Computed values

Q: What does PBEsol give for trigonal Zr$_{11}$N$_{12}$ (#164)?
A: The V/N is 12 Å3/atom.

Task: estimate the r²SCAN result for CsTa₂O₅F (P4₁2₁2, tetragonal).
Answer: V/N 16 Å3/atom

Q: What does r2SCAN+rVV10 give for monoclinic PaO(OH)$_{3}$·2H$_{2}$O (#8) (spin-unpolarized)?
A: The V/N is 8 Å3/atom.

Task: estimate the r2SCAN+rVV10 result for monoclinic AlTi$_{2}$Se$_{4}$ (#6).
Answer: V/N 21 Å3/atom

Q: What does r²SCAN give for orthorhombic Ba$_{2}$O(O$_{2}$) (#60)?
A: The V/N is 19 Å3/atom.

Task: estimate the HSE06 result for orthorhombic Ge$_{2}$Si$_{11}$ (#62).
Answer: V/N 21 Å3/atom

Task: estimate the r²SCAN result for cubic Sc$_{6}$UN$_{8}$ (#225).
Answer: V/N 13 Å3/atom

Q: What does HSE06 give for trigonal LaTiSbO$_{6}$ (#149)?
A: The V/N is 14 Å3/atom.

Q: What does r²SCAN give for FeCo3Al4 (Im-3m)?
A: The V/N is 11 Å3/atom.

Q: What does r²SCAN give for Ba24ThZr2RuO32 (P4/mmm)?
A: The V/N is 21 Å3/atom.

Q: What does r2SCAN+rVV10 give for monoclinic As$_{2}$S$_{15}$ (#15)?
A: The V/N is 26 Å3/atom.

Q: What does r²SCAN give for orthorhombic Ca$_{2}$LaYGa$_{2}$O$_{8}$ (#26)?
A: The V/N is 12 Å3/atom.

Task: estimate the SCAN result for InAl3O6 (R3).
Answer: V/N 9 Å3/atom

Task: estimate the r²SCAN result for tetragonal LiTcP (#129).
Answer: V/N 15 Å3/atom

Q: What does r2SCAN+U give for NiMn2TiO6 (R-3)?
A: The V/N is 10 Å3/atom.

Task: estimate the r²SCAN result for hexagonal CaBi$_{4}$Si$_{3}$O$_{13}$ (#173).
Answer: V/N 14 Å3/atom

Q: What does r2SCAN+rVV10 give for GaNaTe₂ (Fdd2, no. 43) (no spin)?
A: The V/N is 31 Å3/atom.

Task: estimate the r²SCAN result for orthorhombic Pd$_{19}$Tl$_{5}$ (#25).
Answer: V/N 16 Å3/atom

Task: estimate the r2SCAN+rVV10 result for orthorhombic Hf$_{8}$HgGa$_{2}$C$_{4}$Bi$_{4}$ (#25).
Answer: V/N 21 Å3/atom

Q: What does r²SCAN give for hexagonal TaSi$_{2}$P$_{4}$ (#194)?
A: The V/N is 20 Å3/atom.

Q: What does r2SCAN+U+rVV10 give for CuSiO3 (P-62m)?
A: The V/N is 13 Å3/atom.
When CuSiO3 (R-3) is measured, the volume is 15.50 Å³/atom (diffraction).

Q: What does r²SCAN give for Ca2TiO4 (Fd-3m)?
A: The V/N is 13 Å3/atom.

Q: What does PBEsol give for pyrochlore Tl$_{2}$Ru$_{2}$O$_{7}$?
A: The V/N is 12 Å3/atom.

Q: What does r²SCAN give for hexagonal CsIr$_{2}$Al$_{9}$ (#191)?
A: The V/N is 20 Å3/atom.